crystal, space group, method, magnetic moment per atom [μB/atom], experiment
KCrUO6, P21/c, r2SCAN+U, 0.00, -
CuAl2Cl8, P21/c, r2SCAN+rVV10, 0.09, -
Ce2HfGeN5, Cmc21, r²SCAN, 0.09, -
Rb3Sc2TiSe6, C2/m, r2SCAN+rVV10, 0.08, -
Th2Ni17-type Y2Fe17, -, r²SCAN, 2.26, "saturation moment per atom = 1.85 μB (Th2Ni17 type, 4.2 K)"
NaTlMn2I8, P-3, r2SCAN+U+rVV10, 0.67, -
Ca3MnGa3Ge2, P-62m, r²SCAN, 0.00, -
RbPtNpS3, Cmcm, r2SCAN+rVV10, 0.00, -
PtAu(SO4)2, C2/m, r²SCAN, 0.00, -
La7Co4InGe12, P4/m, r²SCAN, 0.00, -
CoNiZnGa, F-43m, r²SCAN, 0.00, -
Ag6UF12, R-3, r²SCAN, 0.11, -
C7H11MnN2O4P, P21, r2SCAN+rVV10, 0.00, -
Cs3(SeO4)2, C2, r²SCAN, 0.08, -
MoO(PO4), Cc, r2SCAN+U, 0.00, -
KPuS2, R-3m, r2SCAN+rVV10, 1.25, -
La7Hf, Fm-3m, r²SCAN, 0.00, -
CeGaO3, Pnma, r2SCAN+U, 0.20, -
MnRu2Ir5, I4/mmm, r²SCAN, 0.31, -
Sr2MnReN4, Pmmn, r²SCAN, 0.00, -
Li2MnIrO6, C2, r2SCAN+U, 0.00, -
TiFePt14, P4/mmm, r²SCAN, 0.35, -
double perovskite La2NiMnO6, P21/c, r2SCAN+U, 0.50, "saturation moment per atom = 0.42 μB (polycrystal, magnetization at 5 K)"
Sc13In2, P-1, r²SCAN, 0.29, -